CdPb5O6, two-dimensional (2D) nanosheet, -0.5% uniaxial strain in its plane, at right angles to a shortest lattice vector; revPBE; calculated energy band gap: 2.38 eV
GeSe, two-dimensional (2D) nanosheet, +1% biaxial strain in its plane; DFT-LDA; calculated energy band gap: 2.21 eV
SrSe (space group Fm-3m), +2.4% shear strain between [001] and [110]; DFT (PBEsol); calculated energy band gap: 1.91 eV; vs observed: unstrained SrSe (NaCl type, Fm-3m): optical gap = 3.73 eV (300 K, absorption edge)
SnGeBi4Se8, two-dimensional (2D) nanosheet, +2% biaxial strain in its plane; HSE06+D3(BJ) (remark: doubtful: the step to a band edge, which was taken from another method's bands, may not hold here); calculated energy band gap: 0.00 eV
CdZnCl4 (space group C2/m), +2.4% biaxial strain in the (100) plane, other dimensions held; optB88-vdW; calculated energy band gap: 3.51 eV
AgRu3Si2 (space group P6/mmm); PW91; calculated energy band gap: 0.00 eV
Co4HfZrSi4 (space group C2/m), +3% uniaxial strain along [100]; DFT (PBEsol); calculated energy band gap: 0.00 eV
MgLa2S4 (space group Fd-3m); HSE06@PBE; calculated energy band gap: 2.60 eV
W4Mo3N7 (space group P-6m2), P-6m2 order with 21% unlike pairs; revPBE; calculated energy band gap: 0.00 eV
Nb2SSe2Te (space group P3m1), P3m1 order with 19% unlike pairs; rev-vdW-DF2; calculated energy band gap: 0.00 eV
AgCrS2 (space group P-3m1); DFT (PBEsol); calculated energy band gap: 0.23 eV
Zn2TeS (space group P-4m2); HSE06 hybrid DFT; calculated energy band gap: 1.84 eV; vs observed: ZnS0.5Te0.5 (alloy): band gap = 2.36 eV
MgCdSSe (space group Pmm2); HSE06@PBE; calculated energy band gap: 2.40 eV
GeS, sheet, on the lattice of GeSe; PBE0@PBE; calculated energy band gap: 3.14 eV
Co3NiSi8 (space group C2/m), -1% uniaxial strain along [010]; r2SCAN meta-GGA; calculated energy band gap: 0.00 eV
Zn5Se4Te (space group Imm2); PBEsol+D3(BJ); calculated energy band gap: 0.89 eV
CsGaTe2 (space group C2/c), -3% biaxial strain in the (010) plane; PBE+D3(BJ); calculated energy band gap: 1.52 eV
marcasite-type FeSe2 (space group Pnnm); r2SCAN meta-GGA (remark: doubtful); calculated energy band gap: 0.75 eV; vs observed: band gap = 1.0 eV (orthorhombic)
CsLaMoO5 (space group P4/nmm), at 6 GPa; revTPSS; calculated energy band gap: 3.18 eV
Mg4CdZnO6 (space group P2/m), at 12 GPa; r2SCAN meta-GGA; calculated energy band gap: 3.53 eV
Rb2TeO3 (space group C2/m), -2% biaxial strain in the (010) plane; HSE06@PBE; calculated energy band gap: 4.80 eV
HfTiO2S2 (space group Cmmm), at 16 GPa; DFT (PBEsol); calculated energy band gap: 0.00 eV
Chevrel-phase Mo6AgS8, +0.75% uniaxial strain along [1-100]; GFN1-xTB (tight binding); calculated energy band gap: 0.00 eV; vs observed: unstrained Mo6AgS8 (Chevrel, R-3): band gap = 0 eV (a metal, no gap)
α-quartz-type GaAsO4 (space group P3_121), +0.8% biaxial strain in the (10-10) plane; HSE06@PBE; calculated energy band gap: 5.11 eV
B2 CsAu; DFT (PBE); calculated energy band gap: 1.02 eV; vs observed: band gap = 2.5 eV
1T-PtSe2, -1% biaxial strain in the (0001) plane; vdW-DF-cx; calculated energy band gap: 0.00 eV; vs observed: PtSe2 (1T, P-3m1): band gap = 0.62 eV (film, bilayer, scanning tunneling spectroscopy)
TiSi (space group Cmmm), +3% biaxial strain in the (001) plane, other dimensions held; DFT-LDA; calculated energy band gap: 0.00 eV; vs observed: unstrained TiSi (Pnma): band gap = 0 eV (metallic, no gap)
ScInAlN3 (space group P3m1), +0.5% biaxial strain in the (0001) plane; GW (G0W0@PBE); calculated energy band gap: 2.82 eV
LaLuCO (space group R3m); LDA (VWN); calculated energy band gap: 0.00 eV
In5P3Sb2 (space group Cm), +3.6% biaxial strain in the (001) plane, other dimensions held; DFT (PBEsol); calculated energy band gap: 0.00 eV
Sn4WS2Se8 (space group P3m1); r2SCAN meta-GGA; calculated energy band gap: 0.00 eV
Cu2InGaO4 (space group P-3m1), +0.5% uniaxial strain along [0001]; GW (G0W0@PBE); calculated energy band gap: 1.59 eV